According to r²SCAN+rVV10, Sc33As8S32 (C2/m) has a formation energy of -2.0 eV/atom.
According to r2SCAN meta-GGA, Hf6N2Po (C2221) has a formation energy of -0.9 eV/atom.
At the HSE06+D3 level, antimony telluride (Pnma) shows a formation energy of -0.1 eV/atom. Experimentally, Sb2Te3 (R-3m) has a formation enthalpy of -59.05 kJ/mol (powder, 298 K, EMF with glycerol electrolyte).
At the r2SCAN meta-GGA level, CaScIr intermetallic (P4/nmm) shows a formation energy of -0.7 eV/atom.